{"formula": "monoclinic MgP2S6Ti", "sg": "C2, no. 5", "xc": "PBE+D3(BJ)", "remark": "not the ground state", "mean interlayer distance [Å]": 6.270}
{"formula": "orthorhombic Al2GaP3", "sg": "Imm2, no. 44", "xc": "HSE06@PBE", "calculated energy gap [eV]": 2.3}
{"formula": "Si6GeC5", "sg": "Cm", "xc": "PBE", "remark": "doubtful: it includes the strain energy of another functional's geometry", "heat of formation [eV atom⁻¹]": 0.3}
{"formula": "orthorhombic ordered Zr0.5Ti0.5Si2", "sg": "Amm2, no. 38", "case": "(010) slab, d_slab = 3.6 Å", "xc": "LDA", "vacuum work function [eV]": 4.6}
{"formula": "IrO2", "sg": "Pa-3", "case": "(001) surface, 12.2 Å film", "xc": "PBEsol", "vacuum work function [eV]": 5.5}
{"formula": "tetragonal O6RuSr2Ti", "sg": "P4/mmm, no. 123", "case": "neutral V_O defect (next to 2 Ru), relative to the pure elements, supercell of 30 atoms", "xc": "MACE-MPA-0 (machine-learned potential)", "defect formation energy [eV]": 3.4}
{"formula": "cubic PdSe2", "sg": "Pa-3, no. 205", "case": "(010) slab, d_slab = 12.5 Å", "xc": "PBE", "vacuum work function [eV]": 4.9, "measured": "PdSe2 (puckered pentagonal layered, Pbca): work function = 4.88 eV (film, 20 layers, Kelvin probe force microscopy)"}
{"formula": "HfTiO4", "case": "(001) film, about 7 Å thick (on the ordered crystal's own axes), with Se for the outermost O", "xc": "PBEsol", "EA [eV]": 4.7}
{"formula": "1T-Se2Ti", "sg": "P-3m1, no. 164", "case": "neutral Se_i defect, in the titanium-rich limit, using a cell of 27 atoms", "xc": "PBE+D3(BJ)", "defect formation energy [eV]": 4.3}
{"formula": "LaNi2Si", "sg": "R-3m", "case": "(11-20) surface, 6.0 Å film", "xc": "PBEsol", "surface formation energy [J m-2]": 1.6}
{"formula": "triclinic MnS2", "sg": "P-1, no. 2", "xc": "PET-OMat-S+D3(BJ) (machine-learned potential)", "min. optical phonon freq. at Γ (imag. as negative) [cm^-1]": 161.8}
{"formula": "tetragonal PbSe2Sn", "sg": "P4/mmm, no. 123", "xc": "r²SCAN", "volume [Å³/atom]": 28}
{"formula": "2H-SiC", "sg": "P63mc", "case": "(10-10) surface, 13.4 Å film, hydrogen-capped", "xc": "HSE06@PBE", "valence band maximum below the vacuum level [eV]": 5.5}
{"formula": "CoFe", "case": "(010) film, ~12 Å thick ({110} of the parent cubic lattice), outermost Fe replaced by Mo", "xc": "PBE", "density of states within about 0.2 eV of the Fermi energy [states/eV per atom]": 1.192, "near-E_F spin polarization [%]": -40.30, "max. atomic spin moment m_s [Bohr magnetons]": 2.602}
{"formula": "GePb2", "sg": "I-4m2", "xc": "PBE", "heat of formation [eV atom⁻¹]": 0.3}
{"formula": "L12 HfRh3", "case": "(111) slab, d_slab = 9.1 Å", "xc": "PBE", "surface formation energy [J m-2]": 2.1}
{"formula": "cubic ordered Cs0.75K0.25Cl", "sg": "Im-3m, no. 229", "xc": "LDA", "mass per unit volume [g/cm³]": 4.029, "mean NN distance [Å]": 3.385, "cell length a [Å]": 7.818, "average distance d_avg from Cs to the 8 nearest atoms [Å]": 3.385, "average distance d_avg from K to the 8 nearest atoms [Å]": 3.385}
{"formula": "monoclinic ordered Ga0.25Al0.75As", "sg": "Cm, no. 8", "case": "(010) slab, d_slab = 8.0 Å", "xc": "r²SCAN", "calculated lowest direct bandgap [eV]": 2.000, "measured": "bulk Ga0.25Al0.75As (alloy, F-43m): smallest direct gap = 2.42 eV (300 K, Schottky barrier photoresponse)"}
{"formula": "tetragonal ordered Hf0.25Zr0.5Ti0.25O2", "sg": "I-42m, no. 121", "xc": "r²SCAN+rVV10", "calculated energy gap [eV]": 3.8}
{"formula": "rhombohedral AlBi2FeO6", "sg": "R3, no. 146", "case": "Pb_Bi defect (site 2 of 2), substitution level 1/6", "xc": "PBE", "max. atomic spin moment m_s [Bohr magnetons]": 3.947}
{"formula": "orthorhombic ordered W0.75Mo0.25S2", "sg": "Pmm2, no. 25", "case": "neutral V_S defect (site 1 of 4), relative to the pure elements, supercell of 24 atoms", "xc": "rev-vdW-DF2", "remark": "doubtful: it includes the strain energy of another functional's geometry", "defect formation energy [eV]": 3.3}
{"formula": "beta-Ga2O3", "sg": "C2/m, no. 12", "case": "(100) slab, d_slab = 12.1 Å", "xc": "SevenNet-0 (machine-learned potential)", "surface formation energy [J m-2]": 0.5}
{"formula": "tetragonal Ge2IrNiPd2", "sg": "P-4m2, no. 115", "xc": "LDA", "remark": "doubtful: it includes the strain energy of another functional's geometry", "heat of formation [eV atom⁻¹]": -0.3}
{"formula": "ZrTiS4", "sg": "P21/m", "case": "(010) surface, 5.5 Å film", "xc": "HSE06", "valence band maximum below the vacuum level [eV]": 6.6}